NaCuH$_{2}$O$_{2}$ [C2, no. 5] was studied in LDA, where its V/N equals 8.5 A^3/atom.
When In2O3 (R-3c) is measured, the volume is 12.61 Å³/atom (diffraction). corundum-type indium sesquioxide [R$\bar{3}$c, no. 167] was studied in PET-MAD-S 1.6 (machine-learned potential), where its V/N equals 12.7 A^3/atom.
Si$_{3}$C [R3m, no. 160] (at 10 GPa) was studied in GFN1-xTB (tight binding) (remark: doubtful: it relaxed to a cell whose proportions differ from the given one's by over 8%), where its V/N equals 15.1 A^3/atom.
molybdenum sulfoselenide [P$\bar{3}$m1, no. 164] (-1% uniaxial strain along [11-20]) was studied in GFN1-xTB (tight binding) (remark: doubtful: it relaxed to a cell whose proportions differ from the given one's by over 8%), where its V/N equals 18.9 A^3/atom.
In the lab, YNbO4 (C2/c) at ambient pressure shows a volume of 12.36 Å³/atom (diffraction). yttrium orthoniobate [P$\bar{4}$m2, no. 115] (at 15 GPa) was studied in PBEsol, where its V/N equals 10.4 A^3/atom.
Within MACE-MPA-0 (machine-learned potential), SnSiO$_{4}$ [F$\bar{4}$3m, no. 216] is found to have a V/N of 22.9 A^3/atom.
molybdenum cobalt nickel silicide (Mo$_{2}$CoNiSi$_{2}$) [R$\bar{3}$m, no. 166] (+0.75% uniaxial strain along [11-20]) was studied in PET-OMat-S (machine-learned potential), where its V/N equals 14.7 A^3/atom.
Within PBEsol, Al2PAs [R3m] is found to have a V/N of 21.7 A^3/atom.